formula & space group & case & observed & method & remark & result \\
\hline
As4PdSr3 & Immm & - & - & DFT-PBEsol & - & wavenumber of the lowest-lying optical phonon at the Brillouin zone centre (negative if imaginary) 53.27 cm⁻¹ \\
Br2F4Rb2Se & I4/mmm & - & - & DFT-PBEsol & - & wavenumber of the lowest-lying optical phonon at the Brillouin zone centre (negative if imaginary) 23.31 cm⁻¹; relative permittivity εr (electronic contribution, averaged over directions) 3.177; static refractive index n(0) averaged over directions 1.782; double refraction (ne − no) 0.622 \\
SrZnSi & P63/mmc & - & - & BEEF-vdW & without LO-TO splitting & highest optical phonon frequency at Γ 281 cm⁻¹ \\
Cd3HgSTe3 & Amm2 & - & - & DFT-PBEsol & - & wavenumber of the lowest-lying optical phonon at the Brillouin zone centre (negative if imaginary) 21.55 cm⁻¹ \\
selenium dioxide (SeO2) & Ama2 & - & SeO2 (P42/mbc): refractive index = 1.76 (at 589 nm) & HSE06+BSE & - & binding energy Eb of the lowest-energy direct exciton 1.166 eV; excitation energy of the lowest-lying bright excitonic state 4.170 eV; index of refraction at 589 nm (excitons included) 2.181 \\
rock-salt ScSe & Fm-3m & - & volume = 20.09 Å³/atom (diffraction) & DFT-HSE06 & - & cell volume per atom 20.1 Å³/atom \\
BaPt2Zn2 & I4/mmm & - & - & DFT-HSE06 & - & wavenumber of the lowest-lying optical phonon at the Brillouin zone centre (negative if imaginary) 65.17 cm⁻¹ \\
B2CoNi & Pmn21 & - & - & vdW-DF2 & - & density of states within about 0.2 eV of the Fermi energy 0.495 states/eV per atom \\
Ag2BePbS4 & I-4 & - & - & PET-OMAD-S (machine-learned potential) & - & wavenumber of the lowest-lying optical phonon at the Brillouin zone centre (negative if imaginary) 41.07 cm⁻¹; direction-averaged lattice contribution to the thermal conductivity at 300 K 1.355 W/(m K); lattice thermal conductivity κ⊥ (normal to c) at 300 K 1.450 W/(m K); c-axis component of the lattice thermal conductivity tensor at 300 K 1.166 W/(m K); average κL at 300 K (isotopically pure) 1.358 W/(m K) \\
AsCa2MgN & P4/mmm & - & - & PET-OMat-S (machine-learned potential) & - & ΔEf -0.99 eV per atom \\
BaCu2Mg2 & I4/mmm & - & - & DFT-PBEsol & - & elastic stiffness constant C33 62.80 GPa; elastic stiffness constant C44 18.69 GPa; ν_VRH 0.321; longitudinal wave velocity of the polycrystalline aggregate 3.749 km/s; transverse acoustic velocity vT in polycrystalline form 1.924 km/s; θD from the mean sound velocity 226.5 K \\
Al7AuCa2 & P-4m2 & - & - & SCAN & - & ΔEf -0.40 eV per atom \\
AlInN2 & P3m1 & uniaxial [1-100] strain of +1.6%, laterally clamped & Al0.5In0.5N (alloy, wurtzite, P63mc): optical gap = 2.56 eV (film, sputtered on sapphire, degenerate n-type 10^20-10^21 cm-3, Burstein-Moss shifted) & DD-r2SCANH & - & calculated band gap 2.33 eV \\
LuRbSe2 & R-3m & - & - & r2SCANh & - & calculated direct gap Eg,dir 3.777 eV \\
CdSe2Sn2Te & P3m1 & -1.5% isotropic strain within the (0001) plane & - & DFT-r2SCAN & - & density of states within about 0.2 eV of the Fermi energy 0.036 states/eV per atom; E_strained − E_unstrained 3.087 meV/atom; mean in-plane stress (negative in compression) -1.153 GPa \\
W4Nb3Mo & Cm & - & - & N12 & - & cell volume per atom 16.3 Å³/atom \\
GeSiSn2 & R3m & -1.5% isotropic strain within the (0001) plane & - & r2SCANh & - & calculated band gap 0.68 eV \\
tin(II) oxalate (SnC2O4) & C2/c & - & a = 10.35, b = 5.49, c = 8.21 Å (powder X-ray diffraction, on the paper's own axes) & r2SCAN+rVV10 & doubtful & cell parameter along the c axis 8.163 angstrom \\
CuGaO4Sn2 & C2/m & +2% strain applied along the [001] axis & - & DFT-r2SCAN & - & wavenumber of the lowest-lying optical phonon at the Brillouin zone centre (negative if imaginary) 79.84 cm⁻¹ \\
MgO2Zn & P3m1 & +4.5% strain applied along the [0001] axis & - & HSE06+BSE & - & index of refraction at 589 nm (excitons included) 1.985 \\
Al4InSb5 & I-4m2 & -2.4% isotropic strain within the (001) plane & - & r2SCAN+D3(BJ)-ATM & - & wavenumber of the lowest-lying optical phonon at the Brillouin zone centre (negative if imaginary) 40.39 cm⁻¹; relative permittivity εr (electronic contribution, averaged over directions) 10.71; static refractive index n(0) averaged over directions 3.272 \\
AuCa2In & P4/mmm & - & - & rev-vdW-DF2 & - & ΔEf -0.66 eV per atom \\
MgCd2PClI2 & Pm & - & - & DFT-HSE06 & - & ΔEf -0.84 eV per atom \\
Ta8AlGaGe2 & P422 & +1.2% biaxial strain in the (001) plane & - & DFT-PBEsol & without LO-TO splitting & highest optical phonon frequency at Γ 429 cm⁻¹ \\
Cu2GaTi & P4/mmm & - & - & DFT-r2SCAN & - & resistivity ρ at 300 K 26.7 μΩ-cm \\
CdCu2PbS2Se2 & C2 & applied [010]–[100] shear of +1.2% & - & DFT-r2SCAN & - & density of states within about 0.2 eV of the Fermi energy 0.219 states/eV per atom; E_strained − E_unstrained 0.289 meV/atom; stress in shear 0.327 GPa \\
NbTa3 & P42/mmc & fixed NbW3 cell & - & DFT-HSE06 & - & calculated band gap 0.00 eV \\
NbMo2CrO6 & R3 & - & - & DFT-r2SCAN & doubtful & ΔEf -2.08 eV per atom \\
ClO3Tl & R3m & - & - & WC & - & calculated band gap 4.12 eV \\
HgPb4SSe4 & R3m & - & - & DFT-PBEsol & - & cell volume per atom 34.8 Å³/atom \\
AlBInP3 & Cm & -1.2% strain applied along the [010] axis & - & DD-PBE0 & - & calculated band gap 1.03 eV \\
CaGeHIn & P3m1 & - & - & DFT (LDA) & - & ΔEf -0.42 eV per atom \\